| Compound | Space group | System | experiment | Theory | Remark | Result |
|---|---|---|---|---|---|---|
| CuAgN | P-6m2 | - | - | GGA-PBEsol | - | D_calc 7.804 g/cm^3; mean nearest-neighbor separation 1.969 Å; length of lattice vector a 3.260 Å; lattice parameter c 4.287 Å; smallest separation between any silver atom and another atom 2.143 Å |
| FeB | Pnma | - | density 6.73 g/cm³ (orthorhombic), a = 5.505 Å (powder XRD, on the paper's own axes) | GGA-PBEsol | - | D_calc 7.156 g/cm^3; mean nearest-neighbor separation 1.955 Å; length of lattice vector a 5.318 Å; b-axis length 2.939 Å; lattice parameter c 3.958 Å; avg. NN distance at the Fe site (7 neighbors) 2.120 Å |
| AgNaF2 | P4/mmm | - | - | GGA-PBEsol | - | D_calc 5.045 g/cm^3; mean nearest-neighbor separation 2.391 Å; length of lattice vector a 3.409 Å; lattice parameter c 4.781 Å; avg. NN distance at the F site (6 neighbors) 2.404 Å |
| NbTiC2 | P4/mmm | - | - | GGA-PBE | - | D_calc 6.360 g/cm^3; mean nearest-neighbor separation 2.200 Å; length of lattice vector a 3.127 Å; lattice parameter c 4.399 Å; avg. NN distance at the Ti site (6 neighbors) 2.208 Å |
| CuK2ClBr2 | P3m1 | - | - | GGA-PBE | - | D_calc 3.224 g/cm^3; mean nearest-neighbor separation 2.962 Å; length of lattice vector a 4.303 Å; lattice parameter c 10.82 Å; avg. NN distance at the K site (6 neighbors) 3.232 Å |
| rock-salt SiC | Fm-3m | - | SiC (phase not stated): density 3160 kg/m³ (293 K, high purity) | GGA-PBE | - | D_calc 3.988 g/cm^3; mean nearest-neighbor separation 2.029 Å; length of lattice vector a 4.057 Å; smallest separation between any silicon atom and another atom 2.029 Å |
| O'3-NiNaO2 | - | - | density 4.72 g/cm³ (monoclinic low-temperature form), a = 5.321, b = 2.844, c = 5.582 Å (powder diffraction, on the paper's own axes) | GGA-PBE | not the ground state | D_calc 4.608 g/cm^3; mean nearest-neighbor separation 2.024 Å; length of lattice vector a 5.466 Å; b-axis length 2.865 Å; lattice parameter c 5.611 Å; angle β between the conventional lattice vectors a and c 111.2 deg |
| CuAlW2O8 | P2 | - | - | GGA-PBEsol | - | D_calc 7.830 g/cm^3; mean nearest-neighbor separation 1.878 Å; length of lattice vector a 4.546 Å; b-axis length 5.571 Å; lattice parameter c 4.909 Å; angle β between the conventional lattice vectors a and c 90.46 deg |
| MgHfO3 | Pm-3m | - | - | GGA-PBE | - | D_calc 6.181 g/cm^3; mean nearest-neighbor separation 2.203 Å; length of lattice vector a 4.069 Å; avg. NN distance at the Mg site (12 neighbors) 2.877 Å |
| NbFe2BaO6 | R3 | - | - | GGA-PBEsol | - | D_calc 6.031 g/cm^3; mean nearest-neighbor separation 2.021 Å; length of lattice vector a 5.375 Å; lattice parameter c 14.46 Å; avg. NN distance at the Nb site (6 neighbors) 2.013 Å |
| AlB5As6 | Amm2 | - | - | PBE+D3(BJ) | - | D_calc 3.946 g/cm^3; mean nearest-neighbor separation 1.983 Å; length of lattice vector a 7.032 Å; b-axis length 3.458 Å; lattice parameter c 18.36 Å; d_avg (As site to first-shell neighbours) 1.981 Å |
| TiZrPb2O6 | P4mm | - | - | GGA-PBEsol | - | D_calc 7.991 g/cm^3; mean nearest-neighbor separation 2.035 Å; length of lattice vector a 5.629 Å; lattice parameter c 4.259 Å; smallest separation between any lead atom and another atom 2.512 Å |
| Zn3CdF8 | Pm-3m | - | - | GGA-PBE | - | D_calc 5.484 g/cm^3; mean nearest-neighbor separation 2.231 Å; length of lattice vector a 5.186 Å; avg. NN distance at the Zn site (8 neighbors) 2.224 Å |
| Co2SiO4 | Fd-3m | +0.5% biaxial strain in the (001) plane | unstrained Co2SiO4 (spinel, Fd-3m): density 5.174 g/cm³ (from X-ray cell) | GGA-PBE | - | D_calc 5.112 g/cm^3; mean nearest-neighbor separation 1.787 Å; minimum distance from Si to its nearest neighbors 1.665 Å; d_max from Si to its first coordination shell 1.665 Å; perpendicular strain ε⊥ along the (001) normal -0.470 % |
| Sb2TeSe | P3m1 | - | - | rev-vdW-DF2 | - | D_calc 6.233 g/cm^3; mean nearest-neighbor separation 2.956 Å; length of lattice vector a 4.228 Å; lattice parameter c 23.24 Å; d_avg (Sb site to first-shell neighbours) 3.031 Å |
| Zr2MgCaP4 | P4/mmm | - | - | GGA-PBE | - | D_calc 3.901 g/cm^3; mean nearest-neighbor separation 2.692 Å; length of lattice vector a 5.414 Å; lattice parameter c 5.385 Å; avg. NN distance at the Zr site (6 neighbors) 2.702 Å |
| ZnPbTe2 | P6_3mc | - | - | GGA-PBE | - | D_calc 5.787 g/cm^3; mean nearest-neighbor separation 2.803 Å; length of lattice vector a 4.451 Å; lattice parameter c 17.65 Å; avg. NN distance at the Pb site (4 neighbors) 3.195 Å |
| Ru2Th | Fd-3m | - | a = 7.649 Å (MgCu2 type) | r²SCAN | - | D_calc 12.96 g/cm^3; mean nearest-neighbor separation 2.854 Å; length of lattice vector a 7.634 Å; avg. NN distance at the Ru site (6 neighbors) 2.699 Å |
| AgCu3Br4 | P-43m | +2% biaxial strain in the (001) plane | - | GGA-PBE | - | D_calc 4.993 g/cm^3; mean nearest-neighbor separation 2.532 Å; minimum distance from Ag to its nearest neighbors 2.714 Å; d_max from Ag to its first coordination shell 2.714 Å; perpendicular strain ε⊥ along the (001) normal -3.119 % |
| Ga6As2PSb3 | P31m | - | - | GGA-PBE | - | D_calc 5.076 g/cm^3; mean nearest-neighbor separation 2.503 Å; length of lattice vector a 7.258 Å; lattice parameter c 6.916 Å; avg. NN distance at the Ga site (4 neighbors) 2.578 Å |
| V2O5 | I4/mmm | - | V2O5 (orthorhombic, Pmmn): density 3.35 g/cm³ | GGA-PBEsol | - | D_calc 2.836 g/cm^3; mean nearest-neighbor separation 1.776 Å; length of lattice vector a 4.934 Å; lattice parameter c 8.749 Å; avg. NN distance at the V site (5 neighbors) 1.789 Å |
| Ru2Mo | P-3m1 | - | - | GGA-PBEsol | - | D_calc 11.56 g/cm^3; mean nearest-neighbor separation 2.586 Å; length of lattice vector a 4.315 Å; lattice parameter c 2.656 Å; avg. NN distance at the Ru site (8 neighbors) 2.683 Å |
| TaBi2SbO8 | Pmmm | - | - | r²SCAN | - | D_calc 8.251 g/cm^3; mean nearest-neighbor separation 2.045 Å |
| NiFe | R-3m | - | NiFe (tetrataenite, P4/mmm): density 8.275 g/cm³ (calculated from cell) | GGA-PBE | - | D_calc 8.388 g/cm^3; mean nearest-neighbor separation 2.517 Å; length of lattice vector a 2.517 Å; lattice parameter c 12.40 Å; smallest separation between any nickel atom and another atom 2.517 Å |